Calculated properties

barium tantalum oxide (Ba₄Ta₂O₉) (P321, No. 150)
functional: hybrid DFT (HSE06)
ΔEf: -3.1 eV per atom

B11 TiAu
functional: DFT (r2SCAN)
V/N: 17 Å3/atom
experimental value: TiAu (Pm-3m): volume = 17.23 Å³/atom (diffraction)

intermetallic Ta₂V₃Os (P6₃/mmc, No. 194)
functional: DFT (r2SCAN)
mass density: 12.91 g/cm³
decomposition energy ΔEd (compound minus competing phases): 19 meV/atom
cohesive energy Ec: 6.69 eV per atom
DOS(EF): 0.73 per eV per atom

manganese germanide (Mn₂Ge) (P6₃/mmc, No. 194)
functional: DFT (r2SCAN)
largest atomic magnetic moment: 3.84 Bohr magnetons
Js: 0.00 T
absolute DOS spin polarization at EF: 0.00 %
energy of the lowest non-ferromagnetic order relative to the ferromagnetic state: -43 meV per magnetic atom

Rb2MgBr4 (I4/mmm)
functional: TDDFT on the F centre (PBE0, in an embedded cluster)
mean F-center absorption energy (TDDFT): 2.42 eV
lowest F-center absorption energy (TDDFT): 2.062 eV
F-center band splitting (TDDFT): 0.53 eV

Zr6Co23 (Fm-3m), (100) surface
functional: DFT (r2SCAN)
Cl adsorption energy (r2SCAN): -2.837 eV

Sc7VB16 (P6/mmm)
functional: DFT (r2SCAN)
V/N: 10 Å3/atom

intermetallic VNi (P4/mmm, No. 123)
functional: DFT (r2SCAN)
mass density: 7.82 g/cm³
decomposition energy ΔEd (compound minus competing phases): 20 meV/atom
DOS(EF): 0.87 per eV per atom

cobalt indium oxide (Co₃In₂O₈) (C2/m, No. 12)
functional: r2SCAN+U
largest atomic magnetic moment: 0.99 Bohr magnetons
Js: 0.00 T
energy of the lowest non-ferromagnetic order relative to the ferromagnetic state: -1 meV per magnetic atom

K3AuTe (Cmcm)
functional: DFT (r2SCAN)
ΔEf: -0.8 eV per atom

cubic pyrochlore Sc₂Ge₂O₇
functional: G0W0 with spin-orbit coupling
calculated electronic band gap: 6.4 eV

La2Pd2Ga (P4/mbm)
functional: DFT (r2SCAN)
elastic shear modulus: 18 GPa
Young's modulus of elasticity: 50 GPa

Tl16Hg7WTe16 (P1)
functional: DFT (r2SCAN)
elastic shear modulus: 6 GPa
Young's modulus of elasticity: 15 GPa

anticotunnite Mg₂Si, (100) surface plane
functional: RPBE
ΔE_N (RPBE): 0.04 eV

ordered Cd₀.₈Zn₀.₂Te (I-4, No. 82)
functional: G₀W₀@r2SCAN
calculated Eg^G₀W₀: 1.90 eV
experimental value: Cd0.8Zn0.2Te (alloy, F-43m): optical gap = 1.57 eV (300 K, transmission cut-on energy, optical transmission)

titanium tin phosphide (Ti₆Sn₂P) (P-62m, No. 189)
functional: DFT (r2SCAN)
net magnetization: 0.0 μB per atom

Cu3AsSeS3 (Cm)
functional: hybrid DFT (HSE06)
calculated Eg (direct): 1.01 eV
mass density: 4.76 g/cm³
decomposition energy ΔEd (compound minus competing phases): 6 meV/atom

ordered CuGa₀.₅Al₀.₅S₂ (I-4, No. 82), neutral v_Al
functional: DFT (r2SCAN)
total magnetic moment difference (cell with one vacancy minus perfect cell): 1.34 Bohr magnetons

SrPtTeO₆ (P312, No. 149)
functional: hybrid DFT (HSE06)
calculated electronic band gap: 4.1 eV

AgCu15P16N32 (I-4)
functional: r2SCANh
net magnetization: 0.0 μB per atom

TaTeS (P2/m, No. 10)
functional: vdW-DF3-opt2
mass density: 8.27 g/cm³
decomposition energy ΔEd (compound minus competing phases): 72 meV/atom
DOS(EF): 0.50 per eV per atom

tetradymite-type Bi2Te2Se (R-3m), (0001) surface
functional: r2SCAN+rVV10
ionization potential: 5.4 eV

zirconium cobalt germanide (ZrCoGe) (Pnma, No. 62), (010) surface plane, sites: 1
functional: RPA, on RPBE's structures
H adsorption energy (RPA): -1.02 eV
OH adsorption energy (RPA): -2.21 eV
RPA relative adsorption energy Ead(H) − Ead(OH): 1.19 eV

Ba2Hf3O8 (C2/m), (31-1) surface
functional: DFT (r2SCAN)
surface energy σ: 0.7 J/m2

sinoite (Si₂ON₂), Fᵢ
functional: r2SCAN, against HSE06's band edges
depth of the donor charge transition level from the CBM: 5.75 eV
defect acceptor level above the valence band edge: 1.26 eV
distance of the deepest charge transition level from the closer band edge: 1.26 eV

zirconium molybdenum nitride (ZrMoN₂) (P6₃/mmc, No. 194)
functional: DFT (r2SCAN)
elastic shear modulus: 181 GPa
Young's modulus of elasticity: 450 GPa

zincblende SiC, substitutional vanadium on the silicon site
functional: r2SCAN, against HSE06's band edges
depth of the donor charge transition level from the CBM: 0.83 eV
distance of the deepest charge transition level from the closer band edge: 0.83 eV

Hf₂(CN₂)N₂ (P-3m1, No. 164), Ti_Hf
functional: r2SCAN, against HSE06's band edges
defect acceptor level above the valence band edge: 3.24 eV
defect emission peak energy: 2.55 eV
defect capture barrier Eb (classical): 2.35 eV

yttrium sulfide (YS₂) (P2₁/c, No. 14)
functional: a fit to the RPA's screening (on r2SCAN's bands)
range-separation parameter μ: 1.33 Å⁻¹

chromium aluminum carbide (Cr₃AlC₂) (P-6m2, No. 187)
functional: DFT (r2SCAN)
elastic shear modulus: 105 GPa
Young's modulus of elasticity: 256 GPa

B20 PtAl (P2₁3, No. 198), (100) surface plane
functional: BEEF-vdW, on RPBE's structures
H adsorption energy (BEEF-vdW): 0.01 eV
E_ads of CO (BEEF-vdW): -1.04 eV
hydrogen adsorption energy minus CO adsorption energy calculated with the BEEF-vdW functional: 1.04 eV

magnesium titanium oxide (Mg₂TiO₄) (Cmmm, No. 65)
functional: r2SCAN+U
mass density: 3.54 g/cm³
decomposition energy ΔEd (compound minus competing phases): 81 meV/atom
experimental value: Mg2TiO4 (Fd-3m): density = 3.52 g/cm³ (293 K)